Relaxed structures from a DFT study of interstitial C in Si (Fd-3m)

They can include metastable forms and reference structures, such as a clean host or a free molecule. Learned potentials proposed many of the starting structures, and made any amorphous part.

A periodic cell (CSi54, charge -1, net moment 1 μB), relaxed in DD-RSH-CAM with forces of up to 0.22 eV/Å left:
55
Lattice="8.1665 -8.1665 0 8.1665 0 8.1665 0 -8.1665 8.1665" pbc="T T T"
Si 1.994 -0.693 1.913
Si 4.734 -3.377 2.048
Si 7.534 -6.107 2.12
Si 8.841 -10.203 3.345
Si 6.126 -7.491 3.424
Si 3.394 -4.762 3.408
Si 4.724 -0.722 4.619
Si 10.198 -6.139 4.673
Si 2.021 -3.384 4.735
Si 7.502 -8.865 4.755
Si 4.76 -6.124 4.763
Si 7.497 -3.373 4.764
Si 8.826 -12.939 6.086
Si 6.111 -10.236 6.096
Si 11.577 -10.188 6.083
Si 3.384 -7.492 6.111
Si 8.876 -7.476 6.095
Si 6.13 -4.75 6.111
Si 10.303 -3.497 7.346
Si 4.759 -8.863 7.448
Si 7.503 -6.124 7.447
Si 7.289 -0.484 7.373
Si 7.458 -11.604 7.462
Si 10.243 -8.823 7.463
Si 2.017 -6.124 7.454
Si 4.762 -3.38 7.451
Si 13.277 -6.462 8.05
Si 8.763 -15.625 8.795
Si 11.559 -12.921 8.806
Si 3.384 -10.25 8.779
Si 8.854 -10.219 8.796
Si 14.269 -10.133 8.792
Si 6.123 -7.486 8.802
Si 8.888 -4.748 8.777
Si 6.212 -12.871 9.023
Si 11.524 -7.58 9.014
Si 7.49 -8.854 10.149
Si 7.5 -3.359 10.081
Si 10.204 -11.568 10.179
Si 4.761 -6.119 10.153
Si 10.186 -6.103 10.204
Si 12.915 -8.903 10.285
Si 11.521 -15.679 11.456
Si 14.319 -12.884 11.461
Si 6.144 -10.226 11.524
Si 8.863 -7.51 11.523
Si 8.856 -12.899 11.591
Si 11.533 -10.218 11.588
Si 12.946 -11.553 12.836
Si 7.531 -6.089 12.791
Si 10.174 -8.86 12.931
Si 14.113 -15.477 13.958
Si 11.695 -13.051 14.07
Si 8.814 -10.182 14.345
C 12.925 -14.265 14.522

A periodic cell (CSi54, charge -2), relaxed in DD-RSH-CAM with forces of up to 0.14 eV/Å left:
55
Lattice="8.1665 -8.1665 0 8.1665 0 8.1665 0 -8.1665 8.1665" pbc="T T T"
C 8.801 -7.494 1.698
Si 4.802 -3.424 1.863
Si 1.875 -0.515 2.164
Si 7.655 -6.296 2.361
Si 3.46 -4.726 3.33
Si 8.841 -10.205 3.43
Si 6.079 -7.525 3.518
Si 2.081 -3.391 4.676
Si 4.753 -0.71 4.677
Si 7.459 -8.911 4.833
Si 4.733 -6.097 4.76
Si 10.274 -6.097 4.843
Si 7.463 -3.373 4.758
Si 8.887 -12.881 5.989
Si 11.577 -10.213 6.096
Si 3.43 -7.519 6.087
Si 8.851 -7.492 6.134
Si 6.117 -4.756 6.128
Si 6.115 -10.267 6.227
Si 2.059 -6.08 7.271
Si 7.437 -0.728 7.252
Si 7.524 -11.669 7.486
Si 4.72 -8.872 7.512
Si 10.223 -8.862 7.478
Si 13.046 -6.167 7.488
Si 7.485 -6.121 7.482
Si 4.755 -3.394 7.491
Si 10.241 -3.355 7.512
Si 8.345 -15.184 8.198
Si 11.517 -12.974 8.802
Si 8.847 -10.239 8.833
Si 14.336 -10.163 8.803
Si 6.11 -7.493 8.839
Si 11.603 -7.486 8.829
Si 8.861 -4.749 8.836
Si 6.408 -13.209 8.886
Si 3.284 -10.083 8.961
Si 10.2 -11.603 10.203
Si 7.482 -8.87 10.179
Si 12.967 -8.838 10.197
Si 4.729 -6.135 10.184
Si 10.241 -6.116 10.177
Si 7.503 -3.369 10.181
Si 14.278 -12.913 11.524
Si 6.091 -10.254 11.502
Si 11.597 -10.232 11.543
Si 8.855 -7.487 11.521
Si 11.562 -15.643 11.597
Si 8.888 -12.892 11.69
Si 12.941 -11.578 12.945
Si 10.225 -8.856 12.873
Si 7.487 -6.119 12.858
Si 14.252 -15.69 14.157
Si 8.889 -10.244 14.239
Si 11.636 -12.922 14.399

A periodic cell (CSi54, charge +2), relaxed in DD-RSH-CAM with forces of up to 0.11 eV/Å left:
55
Lattice="8.1665 -8.1665 0 8.1665 0 8.1665 0 -8.1665 8.1665" pbc="T T T"
C 8.853 -7.487 1.643
Si 4.768 -3.406 1.972
Si 7.627 -6.235 2.232
Si 1.917 -0.572 2.23
Si 3.413 -4.757 3.346
Si 8.759 -10.232 3.49
Si 6.117 -7.566 3.478
Si 4.798 -6.076 4.703
Si 2.085 -3.382 4.708
Si 7.451 -3.421 4.708
Si 4.733 -0.727 4.695
Si 7.461 -8.871 4.877
Si 10.231 -6.106 4.875
Si 8.811 -12.869 6.025
Si 3.47 -7.511 6.021
Si 11.562 -10.201 6.123
Si 6.137 -4.767 6.124
Si 6.083 -10.243 6.203
Si 8.846 -7.488 6.179
Si 2.219 -5.947 7.246
Si 7.308 -0.851 7.238
Si 7.505 -11.589 7.503
Si 10.217 -8.857 7.496
Si 4.738 -8.823 7.506
Si 12.957 -6.153 7.5
Si 7.479 -6.115 7.496
Si 4.767 -3.399 7.452
Si 10.185 -3.381 7.5
Si 0.667 -7.477 8.031
Si 6.122 -7.479 8.849
Si 11.575 -7.495 8.849
Si 6.23 -13.035 8.859
Si 11.593 -12.908 8.867
Si 8.857 -10.215 8.851
Si 14.276 -10.224 8.866
Si 3.302 -10.114 8.862
Si 8.839 -4.758 8.851
Si 10.21 -11.567 10.204
Si 7.487 -8.849 10.176
Si 12.933 -8.843 10.201
Si 4.762 -6.132 10.199
Si 10.212 -6.123 10.176
Si 7.484 -3.405 10.203
Si 6.118 -10.218 11.51
Si 8.849 -7.486 11.524
Si 11.576 -15.574 11.642
Si 14.269 -12.918 11.566
Si 11.591 -10.223 11.568
Si 8.935 -12.908 11.657
Si 12.929 -11.572 12.946
Si 10.209 -8.843 12.868
Si 7.486 -6.13 12.866
Si 14.219 -15.63 14.178
Si 8.878 -10.264 14.192
Si 11.606 -12.898 14.37

A periodic cell (CSi54, charge +4), relaxed in DD-RSH-CAM with forces of up to 0.25 eV/Å left:
55
Lattice="8.1665 -8.1665 0 8.1665 0 8.1665 0 -8.1665 8.1665" pbc="T T T"
Si 7.547 -5.902 1.918
Si 4.79 -3.434 2.084
Si 2.262 -0.936 2.208
Si 6.19 -7.388 3.317
Si 8.79 -10.259 3.434
Si 3.399 -4.776 3.407
Si 7.486 -8.779 4.734
Si 7.432 -3.431 4.737
Si 4.722 -6.156 4.805
Si 10.195 -6.096 4.756
Si 2.074 -3.394 4.788
Si 4.774 -0.652 4.77
Si 8.769 -12.821 6.088
Si 11.56 -10.154 6.109
Si 6.089 -10.107 6.068
Si 8.843 -7.451 6.095
Si 6.101 -4.783 6.103
Si 3.276 -7.462 6.255
Si 7.316 -0.89 7.32
Si 4.737 -3.4 7.444
Si 7.458 -11.434 7.468
Si 4.738 -8.823 7.527
Si 10.208 -8.789 7.487
Si 7.473 -6.119 7.488
Si 12.923 -6.082 7.501
Si 10.197 -3.432 7.489
Si 1.873 -5.938 7.616
Si 6.102 -12.814 8.765
Si 3.481 -10.322 8.815
Si 8.845 -10.13 8.827
Si 0.796 -8.309 8.794
Si 6.115 -7.463 8.834
Si 11.57 -7.447 8.83
Si 8.841 -4.782 8.831
C 8.793 -14.717 8.872
Si 11.58 -12.817 8.918
Si 14.226 -10.258 8.911
Si 10.22 -11.428 10.25
Si 7.472 -8.809 10.227
Si 12.944 -8.769 10.228
Si 4.759 -6.104 10.21
Si 10.205 -6.116 10.229
Si 7.476 -3.449 10.224
Si 6.118 -10.181 11.549
Si 11.579 -15.61 11.568
Si 14.259 -12.922 11.584
Si 8.902 -12.839 11.553
Si 11.591 -10.102 11.599
Si 8.838 -7.463 11.564
Si 12.919 -11.524 12.944
Si 7.486 -6.103 12.941
Si 10.178 -8.798 12.978
Si 8.857 -10.289 14.213
Si 14.27 -15.596 14.279
Si 11.569 -12.912 14.259

A periodic cell (CSi54, net moment 2 μB), relaxed in DD-RSH-CAM with forces of up to 0.15 eV/Å left:
55
Lattice="8.1665 -8.1665 0 8.1665 0 8.1665 0 -8.1665 8.1665" pbc="T T T"
Si 1.996 -0.701 1.905
Si 7.548 -6.109 2.111
Si 4.733 -3.366 2.052
Si 8.839 -10.201 3.336
Si 6.124 -7.488 3.408
Si 3.396 -4.762 3.404
Si 4.705 -0.712 4.619
Si 7.499 -8.861 4.736
Si 10.199 -6.165 4.662
Si 2.021 -3.382 4.721
Si 4.761 -6.125 4.754
Si 7.496 -3.376 4.771
Si 8.837 -12.932 6.083
Si 6.119 -10.224 6.092
Si 11.572 -10.198 6.08
Si 3.388 -7.487 6.105
Si 8.862 -7.481 6.091
Si 6.124 -4.754 6.104
Si 4.76 -8.858 7.439
Si 10.224 -8.84 7.449
Si 2.023 -6.121 7.447
Si 7.495 -6.124 7.438
Si 10.293 -3.491 7.365
Si 4.76 -3.385 7.445
Si 7.309 -0.504 7.392
Si 7.481 -11.582 7.45
Si 13.283 -6.463 8.136
Si 8.779 -15.622 8.79
Si 11.558 -12.919 8.8
Si 3.395 -10.245 8.772
Si 8.853 -10.211 8.815
Si 14.264 -10.146 8.788
Si 6.126 -7.49 8.793
Si 8.88 -4.759 8.773
Si 6.238 -12.835 9.02
Si 11.482 -7.596 9.011
Si 4.762 -6.121 10.134
Si 7.507 -3.358 10.073
Si 10.208 -11.571 10.178
Si 7.483 -8.846 10.158
Si 10.171 -6.098 10.215
Si 12.916 -8.911 10.275
Si 11.525 -15.678 11.433
Si 14.317 -12.886 11.437
Si 6.146 -10.216 11.541
Si 8.85 -7.511 11.543
Si 8.865 -12.897 11.597
Si 11.533 -10.227 11.595
Si 12.969 -11.561 12.831
Si 7.52 -6.067 12.791
Si 10.178 -8.859 12.938
Si 14.135 -15.502 13.982
Si 11.67 -13.037 14.072
Si 8.816 -10.183 14.339
C 12.91 -14.27 14.579

A periodic cell (CSi54), relaxed in HSE06 with forces of up to 0.38 eV/Å left:
55
Lattice="8.1665 -8.1665 0 8.1665 0 8.1665 0 -8.1665 8.1665" pbc="T T T"
C 8.823 -7.51 1.881
Si 4.764 -3.403 2.04
Si 7.622 -6.253 2.33
Si 1.902 -0.558 2.329
Si 3.41 -4.758 3.422
Si 8.815 -10.252 3.524
Si 6.088 -7.511 3.519
Si 4.762 -6.096 4.791
Si 2.07 -3.406 4.789
Si 7.464 -3.399 4.784
Si 4.766 -0.704 4.782
Si 7.455 -8.876 4.865
Si 10.239 -6.095 4.866
Si 8.828 -12.896 6.08
Si 3.429 -7.498 6.086
Si 6.098 -10.231 6.231
Si 11.576 -10.211 6.17
Si 8.847 -7.487 6.176
Si 6.122 -4.755 6.172
Si 2.131 -6.02 7.324
Si 7.398 -0.781 7.312
Si 7.492 -11.609 7.538
Si 10.213 -8.851 7.521
Si 4.72 -8.837 7.54
Si 7.483 -6.12 7.519
Si 12.977 -6.135 7.537
Si 4.767 -3.398 7.536
Si 10.202 -3.362 7.536
Si 8.847 -15.65 8.306
Si 6.234 -13.039 8.947
Si 11.555 -12.943 8.888
Si 8.852 -10.221 8.88
Si 14.314 -10.187 8.888
Si 3.292 -10.101 8.946
Si 6.111 -7.479 8.879
Si 11.584 -7.491 8.879
Si 8.843 -4.75 8.878
Si 10.198 -11.583 10.244
Si 7.479 -8.853 10.216
Si 12.952 -8.831 10.243
Si 4.744 -6.138 10.244
Si 10.219 -6.115 10.215
Si 7.499 -3.386 10.243
Si 14.271 -12.912 11.582
Si 6.12 -10.214 11.584
Si 11.591 -10.224 11.583
Si 8.848 -7.484 11.562
Si 11.599 -15.626 11.682
Si 8.881 -12.892 11.686
Si 10.215 -8.847 12.903
Si 7.482 -6.12 12.902
Si 12.932 -11.568 12.979
Si 14.264 -15.639 14.246
Si 8.869 -10.242 14.242
Si 11.597 -12.907 14.396

A periodic cell (CSi54), relaxed in DD-RSH-CAM with forces of up to 0.29 eV/Å left:
55
Lattice="8.1665 -8.1665 0 8.1665 0 8.1665 0 -8.1665 8.1665" pbc="T T T"
C 8.823 -7.511 1.886
Si 4.764 -3.403 2.036
Si 7.623 -6.253 2.333
Si 1.901 -0.557 2.332
Si 3.411 -4.757 3.42
Si 8.813 -10.253 3.524
Si 6.086 -7.513 3.519
Si 4.763 -6.094 4.789
Si 2.072 -3.406 4.788
Si 7.462 -3.399 4.783
Si 4.766 -0.706 4.781
Si 7.454 -8.876 4.866
Si 10.239 -6.094 4.867
Si 8.827 -12.896 6.079
Si 3.43 -7.498 6.085
Si 6.097 -10.231 6.232
Si 11.576 -10.211 6.171
Si 8.847 -7.487 6.176
Si 6.123 -4.755 6.172
Si 2.131 -6.02 7.324
Si 7.398 -0.781 7.313
Si 7.492 -11.61 7.539
Si 10.213 -8.85 7.52
Si 4.718 -8.837 7.54
Si 7.483 -6.121 7.519
Si 12.978 -6.134 7.537
Si 4.768 -3.398 7.536
Si 10.203 -3.361 7.536
Si 8.847 -15.65 8.31
Si 6.237 -13.041 8.949
Si 11.555 -12.943 8.888
Si 8.851 -10.221 8.879
Si 14.314 -10.186 8.889
Si 3.291 -10.099 8.949
Si 6.111 -7.479 8.879
Si 11.584 -7.49 8.878
Si 8.844 -4.75 8.878
Si 10.199 -11.582 10.242
Si 7.479 -8.853 10.215
Si 12.95 -8.832 10.241
Si 4.745 -6.138 10.242
Si 10.219 -6.114 10.215
Si 7.499 -3.388 10.242
Si 14.27 -12.911 11.582
Si 6.119 -10.215 11.582
Si 11.592 -10.225 11.583
Si 8.848 -7.484 11.562
Si 11.601 -15.624 11.682
Si 8.883 -12.89 11.686
Si 10.215 -8.847 12.902
Si 7.482 -6.12 12.902
Si 12.931 -11.568 12.98
Si 14.263 -15.638 14.245
Si 8.869 -10.242 14.241
Si 11.598 -12.907 14.397

A periodic cell (CSi54, charge +1, atomic moments summing to 0.5 μB), relaxed in r2SCAN with forces of up to 0.13 eV/Å left:
55
Lattice="8.1665 -8.1665 0 8.1665 0 8.1665 0 -8.1665 8.1665" pbc="T T T"
Si 2.011 -0.709 1.972
Si 7.533 -6.141 2.148
Si 4.744 -3.357 2.145
Si 8.847 -10.208 3.392
Si 6.126 -7.489 3.473
Si 3.399 -4.763 3.472
Si 10.187 -6.18 4.695
Si 4.706 -0.702 4.693
Si 7.506 -8.864 4.785
Si 4.762 -6.126 4.815
Si 2.023 -3.384 4.784
Si 7.493 -3.394 4.809
Si 8.837 -12.934 6.136
Si 6.121 -10.217 6.137
Si 11.573 -10.198 6.136
Si 8.858 -7.48 6.137
Si 3.395 -7.492 6.162
Si 6.128 -4.759 6.162
Si 7.484 -11.571 7.486
Si 4.769 -8.86 7.495
Si 10.209 -8.846 7.486
Si 2.029 -6.118 7.496
Si 7.497 -6.131 7.495
Si 10.31 -3.503 7.451
Si 4.757 -3.389 7.495
Si 7.382 -0.575 7.452
Si 12.935 -6.129 8.215
Si 8.808 -15.634 8.841
Si 3.419 -10.246 8.84
Si 14.275 -10.17 8.839
Si 6.132 -7.495 8.85
Si 8.885 -4.781 8.838
Si 11.561 -12.921 8.851
Si 8.846 -10.209 8.864
Si 6.255 -12.8 9.078
Si 11.439 -7.62 9.075
Si 7.518 -3.372 10.137
Si 10.207 -11.569 10.217
Si 7.484 -8.848 10.217
Si 4.765 -6.123 10.181
Si 12.948 -8.896 10.313
Si 10.16 -6.108 10.31
Si 11.541 -15.679 11.485
Si 14.321 -12.899 11.486
Si 8.861 -12.902 11.619
Si 6.151 -10.196 11.617
Si 11.538 -10.224 11.619
Si 8.829 -7.516 11.617
Si 12.988 -11.545 12.862
Si 7.508 -6.067 12.863
Si 10.198 -8.855 12.975
Si 14.168 -15.536 14.072
Si 11.685 -13.045 14.072
Si 8.845 -10.208 14.347
C 12.927 -14.289 14.609
